According to MS-B86bl, TiAg2Sb (space group #123) (cell parameters taken from TiCu2Sb) has a calculated energy band gap of 0.00 eV.

According to rVV10, Au2N2C2SO (space group Pm) (remark: without LO-TO splitting) has a maximum zone-center phonon frequency (no LO-TO splitting) of 2166 1/cm.

According to r²SCAN, Sn2Ge7CSi2 (space group #1) has a heat of formation of 0.21 eV per atom.

According to PBEsol, V2CIn (space group #194) (remark: without LO-TO splitting) has a maximum zone-center phonon frequency (no LO-TO splitting) of 701 1/cm.

According to r²SCAN+D3(BJ)-ATM, Sn6SiO8 (space group #216) (applied [110]–[001] shear of +1.12%) (remark: doubtful: the cells may differ in a second way, such as a distortion that only some of them made, so their differences needn't come from the stated change) has an orientationally averaged refractive index in the long-wavelength limit of 2.221.

At the LAK level, L10 TaIr shows a volume per atom of 16.3 Å^3/atom. Measurements on TaIr (Pmma) find a volume of 15.47 Å³/atom (diffraction).

At the PBEsol level, Ba5AsP7 (space group #8) shows a reciprocal of the direction-averaged inverse hole effective mass of 0.697 mₑ, a polycrystalline shear modulus in the Voigt-Reuss-Hill approximation of 21.51 GPa, a Young's modulus E in the Hill approximation of 54.82 GPa, a Voigt-Reuss-Hill Poisson ratio ν_VRH of 0.274 and an isotropic aggregate VP of 4.015 km s⁻¹.

At the GFN1-xTB (tight binding) level, cubic boron monoarsenide (under uniaxial strain of +2% in the [001] direction) shows a volume per atom of 13.2 Å^3/atom. In the lab, unstrained BAs (F-43m) shows a volume of 13.63 Å³/atom (diffraction).

According to r²SCAN, PdIn2 (space group #140) has a Drude ħω_p (rms average over x, y and z) of 6.606 eV, an intraband plasma energy for polarisation parallel to the basal plane of 6.983 eV, a c-axis Drude plasma frequency of 5.778 eV, a product of resistivity and electron mean free path, averaged over directions of 11.33 10⁻¹⁶ Ω m², a basal-plane ρλ of 10.63 10⁻¹⁶ Ω m² and a ρλ along the c-axis of 13.03 10⁻¹⁶ Ω m².

At the LDA level, Na2PbS2 (space group #164) shows a volume per atom of 23.0 Å^3/atom.

According to HSE06, ZrSn (space group #63) (remark: without LO-TO splitting) has a maximum zone-center phonon frequency (no LO-TO splitting) of 216 1/cm.

At the r²SCAN level, FrAgCu2TeSe (space group C2/m) (2 + 2 superlattice) shows an electron effective mass of 0.49 mₑ.

According to HSE06, FeCoNi2 (space group #123) (under biaxial strain of +2% in the (001) plane) has a magnetic moment per atom of 1.64 μB per atom.

According to r²SCAN+D3(BJ), AuPd3 (space group #139) has a volume per atom of 15.3 Å^3/atom.

At the r²SCAN level, Ba5OSe4 (space group #71) shows a heat of formation of -2.36 eV per atom.

According to PBEsol+DMFT, YRuIr (space group #74) (under biaxial strain of -3% in the (001) plane) has a largest paramagnetic-state d-shell local moment at long times of 0.150 Bohr magnetons, a largest instantaneous d-shell moment m_inst of 1.550 Bohr magnetons and a quasiparticle mass renormalization of 1.115.

At the PBEsol level, InY2AlN4 (space group #82) shows a lowest zone-center optical phonon frequency (negative if imaginary) of 148.2 1/cm, an average high-frequency dielectric constant of 6.590 and an orientationally averaged refractive index in the long-wavelength limit of 2.567.

According to HSE06, Ba2PdH4 (space group #139) has an elastic Debye temperature θD of 191.1 K.

At the HSE06 level, ZnTiN2 (space group I-42d) shows a calculated energy band gap of 2.75 eV.

According to r²SCAN+D3(BJ)-ATM, titanium monoaluminide (space group #227) has a volume per atom of 16.1 Å^3/atom.

At the PBEsol level, Hf2N2S (space group #71) shows a polycrystalline shear modulus in the Voigt-Reuss-Hill approximation of 69.74 GPa, a Young's modulus E in the Hill approximation of 180.5 GPa, a Voigt-Reuss-Hill Poisson ratio ν_VRH of 0.294, an isotropic aggregate VP of 5.285 km s⁻¹ and a transverse elastic wave velocity in the polycrystal of 2.855 km s⁻¹.

According to r²SCAN, BaAu2Sn2 (space group #11) (remark: doubtful) has an electronic density of states near the Fermi level (within about 0.2 eV) of 0.466 states/eV per atom.

According to PET-OMAD-S (machine-learned potential), ScGaN2 (space group P2/m) (+1.2% biaxial strain in the (100) plane) has a volume per atom of 10.5 Å^3/atom.

According to PBEsol, Ge2Si3C2 (space group #160) has a volume per atom of 14.7 Å^3/atom.

At the HSE12s level, Co6SiGe (space group #225) shows a magnetic moment per atom of 1.26 μB per atom.

At the PBEsol level, V6CoSe2 (space group #189) shows a lowest zone-center optical phonon frequency (negative if imaginary) of -72.40 1/cm.

At the r²SCAN level, Pb2FeWO6 (space group #225) (cell parameters taken from Ba2FeWO6) shows an electronic density of states near the Fermi level (within about 0.2 eV) of 0.237 states/eV per atom, a spin polarisation in the vicinity of the Fermi level of -100 % and a largest local magnetic moment (spin contribution) of 3.807 Bohr magnetons.

According to HISS+SOC, α-GeTe (space group R3m) (remark: without LO-TO splitting) has a maximum zone-center phonon frequency (no LO-TO splitting) of 172 1/cm. As measured, it has a highest zone-centre phonon of 127 cm⁻¹ (rhombohedral ferroelectric, Raman scattering).

At the PBEsol+U level, KAgZn3O4 (space group #8) shows a calculated energy band gap of 0.48 eV.

At the HSE06 level, LuIn2S4 (space group #74) shows a volume per atom of 24.7 Å^3/atom.

According to HSE06, Hf4InGeN2 (space group #187) has a volume per atom of 16.0 Å^3/atom.

At the HSE06 level, NiCu2Al (space group #216) shows a volume per atom of 11.9 Å^3/atom.